Calculated properties

Formula	Symmetry	System	Method	Remark	Computed bandgap [eV]	measured
rock-salt barium telluride	Fm3̄m	+0.75% (001) biaxial strain	DFT-HSE06	-	2.37	-
tetragonal Ba1 Sb1 Sc1	P4/nmm	-	HSE12s+SOC	-	0.00	-
MnP-type WP	Pnma	+2% uniaxial strain along [100]	DFT-HSE06	-	0.00	unstrained WP (Pnma): band gap = 0 eV (a metal, no gap)
HfGe3Si2N8	R3m	-	DFT-HSE06	-	3.03	-
monoclinic Cd2 Mg1 Se2 Te1	Cm	-	HISS	-	1.98	-
tetragonal Al2 In1 P2 Sb1	I4̄m2	under 8 GPa pressure	SCAN	-	1.09	-
tetragonal ZnAl₂Se₄ (zinc aluminum selenide)	P4̄2m	-	DFT (LDA)	-	2.16	ZnAl2Se4 (I-4): band gap = 3.52 eV (13 K, optical energy gap)
tetragonal Ge1 P1 Ru2 Sc1	I4mm	lattice fixed to that of LaRu₂GeP	PBEsol+DMFT	-	0.00	-
rhombohedral AgInTe₂ (silver indium telluride)	R3m	-	TASK	-	0.00	AgInTe2 (I-42d): band gap = 0.95 eV (300 K, thermal gap)
cubic mercuric telluride	F4̄3m	under 4 GPa pressure	r²SCANh	-	0.20	HgTe (zincblende, F-43m) at ambient pressure: band gap = 0.0 eV (298 K, zero-gap, direct)
triclinic At1 S1	P1̄	lattice fixed to that of SeAt	HSE06+D3(BJ)	-	1.31	-
hexagonal Al5 C3 N1	P6₃mc	(101̄0) plane strained biaxially by +3%, remaining dimensions unchanged	DFT-r2SCAN	-	0.97	unstrained Al5 C3 N1 (alloy, P63/mmc): band gap = 2.2 eV
tetragonal Mg1 Sc1 Zr1	P4/nmm	-	HISS	-	0.00	-
tetragonal Ga1 Lu1 Na2 S4	I4̄	lattice fixed to that of LuAg₂GaS₄	DD-RSH-CAM	-	5.24	-
Ba2HfS4	I4/mmm	-1.5% biaxial strain in the (001) plane	HLE16	-	1.11	-
tetragonal K2 Li2 Se1 Te1	P4mm	-	DFT-PBEsol	-	2.38	-
trigonal C4 Hf2 Si1 Ti1	P3m1	under 2 GPa pressure	DFT-r2SCAN	-	1.08	-
monoclinic NaSbS₂ (sodium antimony disulfide)	C2/c	-	TASK	doubtful: the result may owe much to the strain of another method's geometry	1.04	optical gap = 1.73 eV (at room temperature, by diffuse reflectance, on a powder)
orthorhombic Be1 S4 Zn3	Amm2	-	r²SCAN+D3(BJ)	-	3.24	-
Sc4TiC4	I4/m	-	HISS	-	0.00	-
orthorhombic Al4 As3 N1	Amm2	+2% (010) biaxial strain	AM05	-	0.00	-
trigonal S2 Se5 Sn4 Te1	P3m1	-	r²SCAN-L	-	0.00	-
rhombohedral Mo1 Ti4	R3̄m	-	DFT-r2SCAN	-	0.00	-
rhombohedral Ba2 Cu1 Zn1	R3m	under 4.5 GPa pressure	optB88-vdW	-	0.00	-
Ra2LaOsO6	Fm-3m	-	DFT-HSE06	not the ground state	1.82	-
orthorhombic CrSi₂ (chromium disilicide)	Fddd	-	AM05	-	0.00	CrSi2 (P6222): band gap = 0.3 eV (approximate value)
trigonal As2 B1 Ga1	P3m1	-	DFT-HSE06	-	0.81	-
CsMgBeBr5	P1	-	DD-RSH-CAM	-	7.57	-
L10 VPt	-	-2% (001) biaxial strain	HSE12s+SOC	-	0.00	-
monoclinic Al2 In1 N4 Sc1	P2/m	-	M06	-	3.84	-
monoclinic Hg1 Sn1 Te4 Zn2	C2/m	-	DFT-PBEsol	-	0.00	-
K2NiF4-type Ca2SiO4	I4/mmm	+2% biaxial strain in the (100) plane, other dimensions held	PBE0	-	6.86	-